Task: estimate the rVV10 result for Cl₄InOOs in C2/m (remark: without LO-TO splitting).
Answer: highest optical phonon frequency at Γ 780 cm-1

Q: What does r2SCAN give for HgZn3STe3 in R3m (on the lattice of HgCd3STe3) (remark: without LO-TO splitting)?
A: The highest optical phonon frequency at Γ is 259 cm-1.

Task: estimate the PBEsol result for cubic antiperovskite OSnSr₃ (ε_[001] = +0.8%, uniaxial) (remark: without LO-TO splitting).
Answer: highest optical phonon frequency at Γ 250 cm-1

Task: estimate the HSE06 result for GaLaNPt in P4/nmm (remark: without LO-TO splitting).
Answer: highest optical phonon frequency at Γ 612 cm-1

Q: What does PET-OMAD-S (machine-learned potential) give for Cu₂InPd₂Sn in I4mm (remark: without LO-TO splitting)?
A: The highest optical phonon frequency at Γ is 211 cm-1.

Task: estimate the PBEsol+D3 result for In4P3Bi in P-43m (remark: without LO-TO splitting).
Answer: highest optical phonon frequency at Γ 298 cm-1

Task: estimate the HSE06 result for Pt₃Rh in Pm3̄m (under an applied pressure of 6 GPa) (remark: without LO-TO splitting).
Answer: highest optical phonon frequency at Γ 220 cm-1

Q: What does MACE-MPA-0 (machine-learned potential) give for NbSe (niobium monoselenide) in P6̄m2 (remark: without LO-TO splitting)?
A: The highest optical phonon frequency at Γ is 194 cm-1.

Q: What does r2SCAN give for beta-tungsten monoboride in Cmcm (uniaxial ε_[001] = +1%, ε⊥ = 0) (remark: without LO-TO splitting)?
A: The highest optical phonon frequency at Γ is 645 cm-1.

Task: estimate the PET-OMat-S+D3(BJ) (machine-learned potential) result for Sn2PtS3Se3 in P3m1 (-2.4% uniaxial strain along [0001]) (remark: without LO-TO splitting).
Answer: highest optical phonon frequency at Γ 320 cm-1

Task: estimate the PBEsol result for LiBiTe2 in R-3m (remark: without LO-TO splitting).
Answer: highest optical phonon frequency at Γ 200 cm-1

Q: What does HSE06 give for HgIn₄SeTe₂ in P2/m (remark: without LO-TO splitting)?
A: The highest optical phonon frequency at Γ is 121 cm-1.

Q: What does PBEsol give for CHf₂N₂Zr in P3m1 (ε_[112̄0] = +3%, uniaxial) (remark: without LO-TO splitting)?
A: The highest optical phonon frequency at Γ is 611 cm-1.

Task: estimate the PBEsol result for chalcopyrite beryllium silicon nitride (under an applied pressure of 5 GPa) (remark: without LO-TO splitting).
Answer: highest optical phonon frequency at Γ 899 cm-1

Task: estimate the r2SCAN result for SiO2 in P21/c (-0.8% biaxial strain in the (001) plane) (remark: without LO-TO splitting).
Answer: highest optical phonon frequency at Γ 1199 cm-1
Measurements on unstrained SiO2 (P42/mnm) find a highest zone-centre phonon of 966.2 cm⁻¹ (Raman).

Task: estimate the MACE-MPA-0+D3(BJ) (machine-learned potential) result for S₄Se₂Sn₂Zr in P3m1 (ε_[112̄0] = +1.5%, uniaxial) (remark: without LO-TO splitting).
Answer: highest optical phonon frequency at Γ 332 cm-1

Task: estimate the MACE-MPA-0 (machine-learned potential) result for Ba₂O₆RuTl in Fm3̄m (using the Ba₂RuAlO₆ cell parameters) (remark: without LO-TO splitting).
Answer: highest optical phonon frequency at Γ 890 cm-1

Task: estimate the rVV10 result for GeSSc₂Te₃ in R3m (+1% isotropic strain within the (0001) plane) (remark: without LO-TO splitting).
Answer: highest optical phonon frequency at Γ 260 cm-1

Q: What does CHGNet 0.3.0+D3(BJ) (machine-learned potential) give for β-As2Te3 in R-3m (-4.5% uniaxial strain along [0001], other dimensions held) (remark: without LO-TO splitting)?
A: The highest optical phonon frequency at Γ is 145 cm-1.
Experiment gives unstrained As2Te3 (R-3m) a highest zone-centre phonon of 198.3 cm⁻¹ (powder, 295 K, Raman scattering).

Task: estimate the r2SCAN result for AlBTi₂Zr in P4/mmm (remark: without LO-TO splitting).
Answer: highest optical phonon frequency at Γ 676 cm-1

Q: What does r2SCAN give for PtZn₂ in P3̄m1 (using the PtAu₂ cell parameters) (remark: without LO-TO splitting)?
A: The highest optical phonon frequency at Γ is 131 cm-1.

Q: What does r2SCAN+D3(BJ) give for Cs₂La₂SSe₃ in P3m1 (remark: without LO-TO splitting)?
A: The highest optical phonon frequency at Γ is 236 cm-1.

Task: estimate the PBEsol result for CuIrMg₄ in I422 (remark: without LO-TO splitting).
Answer: highest optical phonon frequency at Γ 300 cm-1

Task: estimate the r2SCAN result for AlLuO₆Y₂ in R3̄ (-2% isotropic strain within the (101̄0) plane) (remark: without LO-TO splitting).
Answer: highest optical phonon frequency at Γ 726 cm-1

Task: estimate the SevenNet-0+D3(BJ) (machine-learned potential) result for CuSiO₃ (copper metasilicate) in Pmma (remark: not the ground state; without LO-TO splitting).
Answer: highest optical phonon frequency at Γ 907 cm-1

Task: estimate the r2SCAN result for BaINSr in P6₃mc (remark: without LO-TO splitting).
Answer: highest optical phonon frequency at Γ 407 cm-1

Q: What does r2SCAN+D3(BJ) give for CdI2-type nickel dioxide (sheared by +2.4% between the [11̄00] and [0001] axes) (remark: without LO-TO splitting)?
A: The highest optical phonon frequency at Γ is 683 cm-1.

Task: estimate the LDA result for H5NBr2 in Imm2 (at 2 GPa) (remark: without LO-TO splitting).
Answer: highest optical phonon frequency at Γ 3120 cm-1

Task: estimate the WC result for F₆LiSrZn in P312 (+0.75% isotropic strain within the (0001) plane) (remark: without LO-TO splitting).
Answer: highest optical phonon frequency at Γ 440 cm-1

Q: What does HSE06 give for BaNb₂O₆ (barium metaniobate) in C2/m (ε_[001] = -0.8%, uniaxial) (remark: without LO-TO splitting)?
A: The highest optical phonon frequency at Γ is 877 cm-1.

Task: estimate the PBEsol result for In₅NiTi in P4/mmm (remark: without LO-TO splitting).
Answer: highest optical phonon frequency at Γ 201 cm-1

Task: estimate the r2SCAN result for AsLu₂Te in R3̄m (remark: without LO-TO splitting).
Answer: highest optical phonon frequency at Γ 202 cm-1